Calculated properties

| Crystal | Symmetry | System | Method | Remark | Result | observed |
|---|---|---|---|---|---|---|
| TlGeVCl6 | P312 | - | DFT (LDA) | - | calculated widest gap near the Fermi level 1.085 eV; calculated gap between filled and empty levels 0.037 eV | - |
| Ga8N7P | #8 | neutral nitrogen vacancy (site 3 of 5), 32-atom cell | DFT-PBEsol | - | calculated widest gap near the Fermi level 0.294 eV; calculated gap between filled and empty levels 0.000 eV | - |
| chalcopyrite CuBSe2 | - | substitutional mercury on the boron site, 1 in 8 | hybrid DFT (HSE06) | - | calculated widest gap near the Fermi level 2.524 eV; calculated gap between filled and empty levels 0.000 eV | - |
| BeZnS2 | #33 | neutral beryllium vacancy, 32-atom cell | HISS | - | calculated widest gap near the Fermi level 4.116 eV; calculated gap between filled and empty levels 0.239 eV; net spin moment of the cell 2 μB; largest spin moment on one atom 0.401 μB | - |
| CaMn2Bi2 | #164 | - | r²SCAN+rVV10 | - | calculated widest gap near the Fermi level 0.458 eV; calculated gap between filled and empty levels 0.458 eV | - |
| Mg2SiO4 | #36 | substitutional germanium on the magnesium site (6-fold site), 1 in 20 | hybrid DFT (HSE06) | - | calculated widest gap near the Fermi level 4.471 eV; calculated gap between filled and empty levels 4.471 eV | undoped Mg2SiO4 (forsterite, Pnma): band gap = 8.4 eV (single crystal) |
| In3AlP3Sb | #6 | - | GW (G0W0 from r²SCAN) | - | calculated widest gap near the Fermi level 0.496 eV; calculated gap between filled and empty levels 0.496 eV | - |
| Mo4SSeTe6 | #8 | neutral tellurium vacancy (site 5 of 6), 24-atom cell | hybrid DFT (HSE06) | - | calculated widest gap near the Fermi level 0.522 eV; calculated gap between filled and empty levels 0.522 eV | - |
| Fe2ZrO5 | #63 | neutral oxygen self-interstitial, 48-atom cell | DD-r²SCANH | - | calculated widest gap near the Fermi level 2.794 eV; calculated gap between filled and empty levels 2.794 eV; net spin moment of the cell 0.000 μB; largest spin moment on one atom 4.091 μB | - |
| Cs4Tl2Rh2BrCl11 | #6 | close pair | hybrid DFT (HSE06) | - | calculated widest gap near the Fermi level 2.844 eV; calculated gap between filled and empty levels 2.844 eV; interaction energy of the pair (negative for attraction) -0.005 eV | - |
| titanite-type CaGe2O5 | C2/c | Co substituting for Ge (6-fold site), 1 in 8 | DFT-PBEsol | doubtful: the cells may differ in a second way, such as a distortion that only some of them made, so their differences needn't come from the stated change | calculated widest gap near the Fermi level 0.575 eV | - |
| scheelite-type CaMoO4 | #88 | substitutional sodium on the calcium site, 1 in 8 | DFT (LDA) | doubtful: the moment doesn't fit the electron count, so bands are partly filled on this k-mesh | calculated widest gap near the Fermi level 3.332 eV; calculated gap between filled and empty levels 0.000 eV | undoped CaMoO4 (I41/a): band gap = 3.87 eV (powder, optical band gap) |
| In2Al5P4Sb3 | Cm | Sn substituting for In (next to 4 P), 25% Sn | hybrid DFT (HSE06) | - | calculated widest gap near the Fermi level 0.368 eV; calculated gap between filled and empty levels 0.000 eV | - |
| TlAlMo2O8 | P-3m1 | - | HISS | - | calculated widest gap near the Fermi level 5.704 eV; calculated gap between filled and empty levels 5.704 eV | - |
| Bi3NbO7 | C2221 | neutral Nb vacancy, 44-atom cell | HISS | - | calculated widest gap near the Fermi level 1.502 eV; calculated gap between filled and empty levels 0.000 eV; net spin moment of the cell 1 μB; largest spin moment on one atom 0.219 μB | - |
| PdPbF6 | R-3m | Cr substituting for Pd, 1 in 4 | hybrid DFT (HSE06) | doubtful | calculated widest gap near the Fermi level 2.963 eV | - |
| CdZn3Se4 | #25 | substitutional indium on the zinc site (site 2 of 2), 1 in 12 | hybrid DFT (HSE06) | - | calculated widest gap near the Fermi level 1.716 eV; calculated gap between filled and empty levels 0.000 eV | CdZn3Se4 (alloy, F-43m): band gap = 2.46 eV (film, 15 K, photoluminescence) |
| MgZn7S5Te3 | #8 | substitutional bismuth on the sulfur site (site 4 of 5), 1 in 10 | hybrid DFT (HSE06) | - | calculated widest gap near the Fermi level 0.841 eV; calculated gap between filled and empty levels 0.640 eV; net spin moment of the cell 1 μB; largest spin moment on one atom 0.291 μB | - |
| thortveitite (Sc2Si2O7) | - | - | DD-r²SCANH | - | calculated widest gap near the Fermi level 8.085 eV; calculated gap between filled and empty levels 8.085 eV | - |
| Cu2InGaS4 | #121 | substitutional silver on the copper site, 1 in 8 | mBEEF | - | calculated widest gap near the Fermi level 0.688 eV; calculated gap between filled and empty levels 0.688 eV | - |
| SiP2O7 | #14 | - | r²SCAN+D3(BJ) | - | calculated widest gap near the Fermi level 6.402 eV; calculated gap between filled and empty levels 6.402 eV | - |
| CdZnGeO4 | #24 | substitutional tin on the germanium site, 1 in 4 | hybrid DFT (HSE06) | - | calculated widest gap near the Fermi level 3.046 eV; calculated gap between filled and empty levels 3.046 eV | - |
| HfGe3Si2N8 | #12 | - | hybrid DFT (HSE06) | - | calculated widest gap near the Fermi level 2.428 eV; calculated gap between filled and empty levels 2.428 eV | - |
| TlSbSe2 | P1 | S substituting for Se (site 2 of 4), 1 in 24 | hybrid DFT (HSE06) | - | calculated widest gap near the Fermi level 1.170 eV; calculated gap between filled and empty levels 1.170 eV | undoped TlSbSe2 (monoclinic, P21): band gap = 0.82 eV (single crystal) |